Compound; Space group; Case; Method; Remark; Result; experiment
Cl4Cs2InLi; P4mm; -; PW91; -; calculated bandgap 3.04 eV; -
NbS4Sb; Cmmm; -; PBE; -; atomic volume 23.9 A^3/atom; -
Gd2FeRh5C2; P4/mbm; -; PBE+U; -; maximum atom-resolved spin moment 6.910 μB; -
AsBrRe; P-6m2; -; MACE-MPA-0 (machine-learned potential); doubtful: it includes the strain energy of another functional's geometry; formation energy per atom 0.31 eV atom⁻¹; -
AlCoMnNb; F-43m; under biaxial strain of -1.5% in the (001) plane, other dimensions fixed; PBEsol0; doubtful: the step to a band edge, which was taken from another method's bands, may not hold here; calculated bandgap 1.83 eV; -
BaO3Ti; Amm2; (001)-plane biaxial strain: +1.2%; PBEsol; -; "a-axis length 4.009 angstrom; lattice parameter b 5.752 angstrom; lattice parameter c 5.674 angstrom; ρ 5.919 g/cm3; average nearest-neighbor distance 2.071 angstrom; shortest center-to-vertex distance in the O coordination polyhedron 1.863 angstrom"; "BaO3Ti (Amm2): a = 3.986, b = 5.674, c = 5.69 Å (diffraction, on the paper's own axes); unstrained BaO3Ti (perovskite, P4mm): density 6.02 g/cm³"
CrOCl; P2/c; -; rev-vdW-DF2; -; magnetic moment 0.00 μ_B/atom; -
Al2NP; R3m; under uniaxial strain of +0.8% in the [1-100] direction; r²SCAN; -; atomic volume 15.1 A^3/atom; -
MgZnO2; Pmmn; -2% biaxial strain in the (010) plane; PBEsol; -; "lowest zone-centre optic mode frequency (negative when imaginary) 146.2 cm^-1; average high-frequency dielectric constant 4.031"; -
rocksalt NTi; -; -; revTPSS; -; atomic volume 9.5 A^3/atom; volume 9.51 Å³/atom (diffraction)
GeSi7; Pm; under uniaxial strain of +1.2% in the [001] direction; PBEsol; without LO-TO splitting; highest-frequency Γ mode without LO–TO splitting 495 cm^-1; -
Ge5Si7; P3m1; -; Tersoff (force field); -; lowest zone-centre optic mode frequency (negative when imaginary) 60.28 cm^-1; -